Computed values

BeCu2PbSe4 in Ama2, +4.5% shear strain between [010] and [001] by PBEsol => D(E) averaged from about 0.4 eV below to about 0.4 eV above EF 0.416 states/eV per atom, strain energy 3.428 meV atom⁻¹, shear stress 1.033 GPa
Ba2LaNbO6 in C2/m, +3% uniaxial strain along [010] by HSE06 => average volume per atom 16.2 A^3/atom [experimental value: unstrained Ba2LaNbO6 (C2/m): volume = 15.61 Å³/atom (300 K, diffraction)]
Cr3Sn in Pm-3n by WC => D(E) averaged from about 0.2 eV below to about 0.2 eV above EF 0.937 states/eV per atom
BGaN2 in R3m by HSE06 => lattice parameter a 2.882 Å, cell parameter along the c axis 14.24 Å, crystallographic density Dx 5.276 g/cm³, mean nearest-neighbor separation 1.646 Å
Se4VZn2 in I-4, +2.4% biaxial strain in the (001) plane, other dimensions held by HSE06 => maximum spin magnetic moment on a single atom 1.219 Bohr magnetons
rhombohedral BaBiO3 in R-3, -1% uniaxial strain along [0001] by SCAN+rVV10 => average volume per atom 16.4 A^3/atom [experimental value: unstrained BaBiO3 (R-3): volume = 16.58 Å³/atom (diffraction)]
CoIr2Zn in P4mm by LDA (remark: doubtful; without LO-TO splitting) => highest optical phonon frequency at Γ 262 cm⁻¹
Fe2NbP2Zr in Pmn21 by PBEsol => average volume per atom 13.0 A^3/atom
PbGe9 in I-4m2, +1% biaxial strain in the (100) plane by PBEsol => average volume per atom 24.7 A^3/atom
C14H12F12I2N2 in P-1, at 6 GPa by SCAN+rVV10 (remark: doubtful) => me* 4.71 m_0
SSe3Sn5Te in I4mm by r2SCAN => formation energy -0.36 eV atom⁻¹
F6GaH6InN2 in Cm by LDA => me* 0.56 m_0